First-principles data

| Compound | Space group | Method | Remark | Volume [Å³ per atom] | experiment |
|---|---|---|---|---|---|
| Mg4Pt5Al | P4/mmm | r2SCAN | - | 15.3 | - |
| Hf2PS2 | C2/m | r2SCAN+D3(BJ) | - | 20.2 | - |
| cubic ordered Sr0.75Ca0.25O | Pm-3m, No. 221 | LDA | - | 15.6 | - |
| Sc3InBi2O4 | Amm2 | r2SCAN | - | 17.8 | - |
| orthorhombic VGaO3 | Cmcm, No. 63 | PBEsol | not the ground state | 10.0 | - |
| Cu3Au-type MgPt3 | - | PBEsol | - | 14.9 | MgPt3 (P4/mmm): volume = 14.00 Å³/atom (diffraction) |
| monoclinic Cs2Fe2IBr5 | Cm, No. 8 | r2SCAN | - | 37.2 | - |
| monoclinic Li2Ba2ThS5 | C2/m, No. 12 | r2SCAN | - | 25.1 | - |